DFT results

compound, space group, case, measured, method, remark, result
SbGa2AlN4, P-42m, -, -, PET-MAD-S 1.6 (machine-learned potential), -, cell volume per atom 12.6 A^3/atom
Co2Mo, "Fd-3m, #227", -1.2% biaxial strain in the (001) plane, -, DFT (PBEsol), doubtful, energy relative to the unstrained structure 5.144 meV per atom
Ga2In2S3Se, "Pm, #6", -, -, DFT (PBE), -, cell volume per atom 24.9 A^3/atom
Al2Ni, "P-3m1, #164", -, -, rev-vdW-DF2, -, cell volume per atom 13.8 A^3/atom
La2RuAlO6, Fm-3m, -, -, LAK, -, cell volume per atom 12.0 A^3/atom
Bi2PdPtLa2, "R3m, #160", -, -, SevenNet-0 (machine-learned potential), -, single-crystal elastic constant C44 26.88 GPa; isotropic Poisson ratio (VRH) 0.349; aggregate compressional wave velocity V_P 3.216 km/s; polycrystalline transverse sound velocity 1.550 km/s; Debye temperature from elastic constants 170.2 K
Zr2BaSrO6, "Amm2, #38", -, -, DFT (PBE), -, lowest ω_opt(Γ) (< 0 if imaginary) -25.77 cm⁻¹; direction-averaged optical dielectric constant 4.714; isotropically averaged refractive index n(λ → ∞) 2.171
Fe2ErYO6, "Pmc21, #26", -, -, PBE+U, -, E_f -2.90 eV per atom
Pd (palladium), "Fm-3m, #225", -, volume 14.75 Å³/atom (diffraction), r2SCAN meta-GGA, -, cell volume per atom 15.0 A^3/atom
AlGaIn2Se6, "R3, #146", -, -, PBE+D3(BJ), -, cell volume per atom 23.4 A^3/atom
PdSe2 (palladium diselenide), "P63/mmc, #194", -, -, PET-MAD-S 1.6 (machine-learned potential), doubtful: it includes the strain energy of another functional's geometry, relative energy (pyrite phase = 0) 281.7 meV per atom
ScTaO4 (scandium orthotantalate), "I-4m2, #119", -, -, GW (G₀W₀@PBE), -, calculated band gap 4.13 eV
AlZr2NbO8, I-4, -1% uniaxial strain along [001], -, r2SCAN meta-GGA, -, mean ε_trans 0.194 %
ordered Hf0.5Ti0.5O2, "Pmc21, #26", -, -, DFT-LDA, -, calculated lowest direct band-gap energy E_dir 3.116 eV
FeNi3Si4, "R3, #146", -, -, DFT (PBEsol), -, mean density of states in a window of roughly ±0.2 eV centred on E_F 0.381 states/eV per atom
ordered Mg0.5Hg0.5Se, "P3m1, #156", -, -, DFT (PBEsol), -, cell length a 4.283 angstrom; c 6.901 angstrom; D_calc 5.800 g/cm3; average distance from each atom to its closest neighbor 2.597 angstrom
LaCsNF, "R3m, #160", -3% uniaxial strain along [11-20], -, DFT (PBE), -, cell volume per atom 22.8 A^3/atom
PtSn3S8, -, two-dimensional crystal, -, DFT (PBE), -, conduction band minimum below the vacuum level 4.90 eV
ordered Sb2S1.5Se1.5, "Pm, #6", +0.5% uniaxial strain along [010], -, r2SCAN+D3(BJ), -, CBM effective mass 0.39 m_e
SnHfSr2O6, "P4/m, #83", -1% biaxial strain in the (001) plane, -, HSE06@PBE, -, calculated band gap 5.55 eV
PtRu4, "P-3m1, #164", -, -, LAK, doubtful: it includes the strain energy of another functional's geometry, E_f 0.00 eV per atom
GeBr4 (tetrabromogermane), "P-43m, #215", "+4.5% biaxial strain in the (001) plane, other dimensions held", -, DFT-LDA, -, calculated band gap 2.31 eV
Mo4SSe3Te4, Pm, -, -, rev-vdW-DF2, -, E_f -0.46 eV per atom
GaIn5NAs5, "Cm, #8", +0.75% uniaxial strain along [001], -, DFT (PBEsol), -, calculated band gap 0.00 eV